Simulation summary

GGA-PBEsol run on W2GeSiO8 (C2/m, #12) finished: cell volume per atom = 9.8 Å3/atom
r2SCAN+rVV10 run on Hf2BiKO6 (I-42m, #121) finished: cell volume per atom = 13.4 Å3/atom
GGA-PBEsol run on IrSb3 (Im-3) finished: cell volume per atom = 25.0 Å3/atom; vs experiment: volume = 24.76 Å³/atom (diffraction)
SevenNet-0 (machine-learned potential) run on TaSTe, two-dimensional (2D) nanosheet, +1% in-plane biaxial strain finished: elastic strain energy = 0.891 meV per atom, mean normal membrane stress (tension positive) = 0.394 N/m
revPBE run on VO2 (vanadium dioxide) (Fm-3m, #225) finished: D(E) averaged from about 0.2 eV below to about 0.2 eV above E_F = 0.713 states/eV per atom, mean magnitude of the group velocity on the Fermi surface = 1.363 10⁵ m/s, DOS spin polarization near E_F = 100 %, largest on-site spin moment = 1.126 μB
GW (G0W0 from PBE) run on BaTiO3 (BTO) (Amm2, #38) finished: calculated VBM–CBM gap = 4.02 eV; vs experiment: BaTiO3 (tetragonal perovskite): band gap = 3.2 eV (approximate value)
GGA-PBEsol run on CoFeB2 (Amm2, #38) finished: total magnetic moment per atom = 0.20 μB/atom
PET-OMat-S (machine-learned potential) run on AlInCu2O4 (C2/m, #12), -1% (010) biaxial strain finished: cell volume per atom = 12.1 Å3/atom